At the PBEsol level, a nanosheet of bismuth indium sulfide (BiInS3) (in the BiInSe3 lattice) (remark: doubtful) shows an electron affinity of 5.23 eV.

According to LDA, Na4PNF2 [No. 156] (under an applied pressure of 6 GPa) has a density of states within about 0.2 eV of the Fermi level of 0.154 states/eV per atom.

According to optB88-vdW, h-BN has a mean electron effective mass of 0.52 m_e.

According to PBEsol, Ga3In3NAs5 [No. 6] (uniaxial strain ε = +1.6% along [001]) has a lattice constant a of 6.969 Å, a lattice constant b of 4.011 Å, a lattice constant c of 9.953 Å, a density of 5.624 g/cm³, a mean distance to the nearest neighbour of 2.339 Å and a shortest distance from N to its first shell of neighbours of 1.968 Å.

At the r2SCAN level, Sr2HfZrO6 [P4/mmm] (on the lattice of Ba2HfZrO6) shows a calculated band gap of 3.93 eV.

According to SevenNet-0 (machine-learned potential), the Ru-Ir compound Ru6Ir [No. 164] has a lowest optical phonon at the zone centre (negative if imaginary) of 16.98 cm⁻¹.

According to LDA, CaPdH3 [Pm-3m] (on the lattice of CaNiH3) has a calculated band gap of 0.00 eV.

At the GW (G0W0@PBE) level, ZrSSe [P3m1] shows a calculated band gap of 1.02 eV. In the lab, ZrSSe (alloy, P-3m1) shows a band gap of 1.32 eV (optical absorption).

According to r2SCAN+D3(BJ)-ATM, Bi2Te3-type In2Te3 [No. 166] has a density of states at the Fermi level of 0.206 states/eV per atom.

According to r2SCAN+rVV10, SnPBr [No. 156] (in the SnAsBr lattice) (remark: without LO-TO splitting) has a highest zone-center phonon frequency of 301 cm-1.

At the r2SCAN level, lead zirconium titanium oxide (Pb3ZrTi2O9) [No. 25] (biaxially strained by +2% in the (001) plane) shows an energy relative to the unstrained cell of 5.460 meV/atom and a mean in-plane stress, positive in tension of 3.417 GPa.

At the PBE level, hafnium niobium silicide (HfNb3Si4) [No. 6] (uniaxial strain ε = +1.2% along [100]) shows a calculated band gap of 0.00 eV.

At the SevenNet-l3i5 (machine-learned potential) level, magnesium zinc oxide (MgZn2O3) [No. 119] (biaxially strained by +2.4% in the (001) plane) shows a volume of 12.4 Å³/atom.

At the MACE-MPA-0 (machine-learned potential) level, orthorhombic PtSi [No. 62] shows a bulk modulus of 193 GPa.

At the GFN1-xTB (tight binding) level, SnGe7Si4 [No. 8] shows a lowest optical phonon at the zone centre (negative if imaginary) of 38.92 cm⁻¹.

At the PBEsol level, HfCs4GeCl12 [No. 166] shows a mean electron effective mass of 1.08 m_e.

According to PBEsol, rubidium platinum palladium carbide (Rb4PtPdC4) [No. 164] (biaxially strained by -3% in the (0001) plane) has a lattice constant a of 5.179 Å, a lattice constant c of 10.46 Å, a density of 4.726 g/cm³, a mean distance to the nearest neighbour of 2.119 Å, a shortest distance from Pt to its first shell of neighbours of 1.970 Å and a longest distance from Pt to its first shell of neighbours of 1.970 Å.

At the PBE level, β-NiZn [Pm-3m] shows a formation energy of -0.24 eV/atom.

According to PBEsol, grattarolaite (Fe3PO7) (biaxially strained by -0.75% in the (0001) plane) (remark: not the ground state) has a volume of 11.7 Å³/atom. As measured, unstrained Fe3PO7 (R3m) has a volume of 11.54 Å³/atom (diffraction).

According to r2SCAN+rVV10, the Hf-Zn compound HfZn3 [No. 221] has a density of states within about 0.2 eV of the Fermi level of 0.573 states/eV per atom and a mean Fermi velocity of 5.076 10⁵ m/s.

At the optB88-vdW level, AlIn2AsSb2 [No. 119] shows a bulk modulus of 44 GPa.

According to vdW-DF-cx, rock-salt LaSb [No. 225] has a density of states within about 0.2 eV of the Fermi level of 0.153 states/eV per atom and a mean Fermi velocity of 5.319 10⁵ m/s.

At the LDA level, Ge3Si5 [No. 38] (biaxially strained by +4.5% in the (001) plane) shows a volume of 21.4 Å³/atom.

According to CHGNet 0.3.0+D3(BJ) (machine-learned potential), 2H-WSe2 [No. 194] (remark: without LO-TO splitting) has a highest zone-center phonon frequency of 296 cm-1. Experiment gives it a highest zone-centre phonon of 310 cm⁻¹ (resonant Raman scattering).